DFT results

When Rb3AlH6 [Fm-3m, cubic] is calculated with TASK, the hole effective mass (harmonic mean over directions) is 1.939 m₀. When 2H-WSe2 [P63/mmc] is calculated with rVV10, the V/N is 21.4 Å³ per atom. When it is measured, the volume is 20.15 Å³/atom (diffraction). We ran hybrid DFT (HSE06) on BeZnSnPbAs4 [I-4, tetragonal] and found that its computed band gap is 0.43 eV. When Al4PAs2Sb [P-4m2, tetragonal] is calculated with DFT (r2SCAN) (remark: doubtful), the hole effective mass (harmonic mean over directions) is 0.285 m₀. When MgIrZn [Imma, orthorhombic] is calculated with DFT (r2SCAN), the enthalpy of formation is -0.38 eV/atom. When KGaSnS4 [I-4] (-1.5% biaxial strain in the (001) plane) is calculated with DFT (PBEsol), the V/N is 27.5 Å³ per atom. We ran SevenNet-0 (machine-learned potential) on MoPd3 [I4/mmm, tetragonal] and found that its Voigt–Reuss–Hill shear modulus is 37.39 GPa, its Hill-averaged Young's modulus is 105.4 GPa, its elastic constant C11 is 212.3 GPa, its elastic constant C12 is 194.8 GPa, its elastic constant C13 is 175.5 GPa and its elastic constant C33 is 240.9 GPa. When Rb2TeO3 [P321] is calculated with DFT (r2SCAN), the enthalpy of formation is -1.61 eV/atom. When SrAl2 [I41/amd, tetragonal] is calculated with BLYP, the V/N is 28.7 Å³ per atom. We ran evGW0@r2SCAN on CaMgO2 [P4/nmm] and found that its computed smallest valence-to-conduction band gap at the same k-point is 5.329 eV. We ran DFT (r2SCAN) on Sn7C [Pmm2] (+0.75% uniaxial strain along [001]) and found that its unit cell dimension a is 4.333 Å, its unit cell dimension b is 8.782 Å, its lattice parameter c is 6.238 Å, its ρ_calc is 5.897 g/cm3, its average nearest-neighbor distance ⟨d_NN⟩ is 2.531 Å and its smallest first-neighbour distance of carbon is 2.234 Å. When BeCdSn2SbAs3 [Cm] (-3.6% biaxial strain in the (001) plane, other dimensions held) is calculated with DFT (r2SCAN), the E_strained − E_unstrained is 30.82 meV/atom and the mean in-plane stress σ_∥ (positive = tensile) is -5.610 GPa. When InAlGa2Se6 [Cm, monoclinic] is calculated with DFT (LDA), the V/N is 22.8 Å³ per atom. When Sb4Se3 [R-3m, rhombohedral] (+2% [1-100] uniaxial strain, lateral dimensions fixed) is calculated with MACE-MPA-0+D3(BJ) (machine-learned potential) (remark: without LO-TO splitting), the highest optical phonon frequency at Γ is 173 cm⁻¹. When V2PdN [P63/mmc, hexagonal] is calculated with mBEEF, the V/N is 11.4 Å³ per atom. We ran DFT (r2SCAN) on PdPt2Bi2 [R-3m, rhombohedral] and found that its mean density of states in a window of roughly ±0.2 eV centred on E_F is 0.398 states/eV per atom. We ran SevenNet-0+D3(BJ) (machine-learned potential) on scheelite LuNbO4 [I41/a] and found that its lowest zone-center optical phonon frequency (negative if imaginary) is 98.06 cm⁻¹. When VRhZn [P4/nmm, tetragonal] (-2% (001) biaxial strain) is calculated with r2SCAN+D3(BJ)-ATM, the E_strained − E_unstrained is 9.151 meV/atom and the mean in-plane stress σ_∥ (positive = tensile) is -5.457 GPa. We ran hybrid DFT (HSE06) on Li5Cd4 [P-3m1, trigonal] and found that its mean density of states in a window of roughly ±0.2 eV centred on E_F is 0.330 states/eV per atom. When NaBa2AgBr6 [R3, rhombohedral] is calculated with TASK, the average electron effective mass is 0.69 m₀. We ran MACE-MPA-0 (machine-learned potential) on Zr4NiPd [I422, tetragonal] and found that its Voigt–Reuss–Hill shear modulus is 27.66 GPa, its Hill-averaged Young's modulus is 76.87 GPa, its elastic constant C11 is 161.9 GPa, its elastic constant C12 is 110.7 GPa, its elastic constant C13 is 84.14 GPa and its elastic constant C33 is 165.7 GPa. We ran hybrid DFT (HSE06) on Sc3SiTeSe [Imm2, orthorhombic] and found that its V/N is 22.0 Å³ per atom. We ran r2SCAN+rVV10 on LaCu2InO4 [P-3m1, trigonal] (+1.5% (0001) biaxial strain) and found that its V/N is 16.2 Å³ per atom. We ran vdW-DF2 on AlInSbBi [Pmm2] (-0.8% biaxial strain in the (010) plane) and found that its lowest zone-center optical phonon frequency (negative if imaginary) is 34.06 cm⁻¹.